First-principles data

With SevenNet-0 (machine-learned potential), we obtain for tetragonal TaRh₄Al₅ in P4/mmm, no. 123 a VRH shear modulus G of 42.74 GPa, a Young's modulus (Voigt–Reuss–Hill average) of 119.8 GPa, a C11 of 232.3 GPa, a C12 of 187.2 GPa, a C13 of 180.5 GPa and a C33 of 256.2 GPa. With r2SCAN0, we obtain for tetragonal ordered ZnS₀.₅Se₀.₅ in P4̄m2, no. 115 (at 3 gigapascals) a calculated band gap of 3.8 eV. Calculations on tetragonal TaCu₂ in I4/mmm, no. 139 with LDA+SOC (remark: doubtful: it includes the strain energy of another functional's geometry) yield an enthalpy of formation of 0.1 eV atom⁻¹. Calculations on Al7P5Sb2 in R3m with HSEsol yield a calculated smallest valence-to-conduction band gap at the same k-point of 1.358 eV. With DFT (r2SCAN), we obtain for triclinic Hf₃Zr₃C in P1, no. 1 an average volume per atom of 21 Å3/atom. With hybrid DFT (HSE06), we obtain for hexagonal RuGe in P6/mmm, no. 191 (keeping the FeGe lattice) a density of electronic states g(E) within roughly 0.2 eV on either side of the Fermi level of 0.360 states/eV per atom, a spin polarization ratio near the Fermi energy of -40.45 % and a largest local magnetic moment (spin contribution) of 0.986 Bohr magnetons. With hybrid DFT (HSE06), we obtain for cubic NaMoTl₂F₆ in Fm3̄m, no. 225 an a-axis lattice constant of 8.711 Å, a crystallographic density D_x of 6.447 g/cm^3, a mean nearest-neighbour distance of 2.284 Å, a minimum first-shell distance around Na of 2.302 Å and a maximum distance from Na to its first-shell neighbors of 2.302 Å. In the lab, it shows a = 8.649 Å (diffraction) and a density of 6.45 g/cm³ (elpasolite, powder). Calculations on orthorhombic InB₃P₂As₂ in Amm2, no. 38 with optB88-vdW yield an average volume per atom of 17 Å3/atom. Calculations on rhombohedral CdZn₄SSe₄ in R3m, no. 160 with r2SCAN+rVV10 yield an enthalpy of formation of -0.8 eV atom⁻¹. With DFT (PBEsol), we obtain for BaSrSeSO8 in P3m1 (-1% biaxial strain in the (10-10) plane) (remark: without LO-TO splitting) an ω_max(Γ) of 1140 cm^-1. With DFT (LDA), we obtain for rhombohedral GaS in R3̄m, no. 166 an average volume per atom of 21 Å3/atom. In the lab, GaS (P63/mmc) shows a volume of 21.57 Å³/atom (diffraction). With MACE-MPA-0 (machine-learned potential), we obtain for MgLa2Y in P4mm (-0.8% biaxial strain in the (001) plane) an E_strain of 0.299 meV/atom and a mean in-plane stress σ_∥ (positive = tensile) of -0.175 GPa. With AM05, we obtain for LiTiIrSn in F-43m an average volume per atom of 15 Å3/atom. With DFT (r2SCAN), we obtain for cubic AlAu₃ in Pm3̄m, no. 221 (remark: without LO-TO splitting) an ω_max(Γ) of 159 cm^-1. With PET-MAD-S 1.6 (machine-learned potential), we obtain for cubic NbTa₂ in Fd3̄m, no. 227 a lowest zone-center optical phonon frequency (negative if imaginary) of 77.16 cm^-1. Calculations on tetragonal Hg₅Cu in P4/mmm, no. 123 with DFT (r2SCAN) yield a crystallographic density D_x of 13.13 g/cm^3, a mean nearest-neighbour distance of 2.936 Å, an a-axis lattice constant of 3.099 Å, a cell parameter along the c axis of 14.04 Å and a Hg-site bond length averaged over the 12 nearest neighbours of 3.241 Å.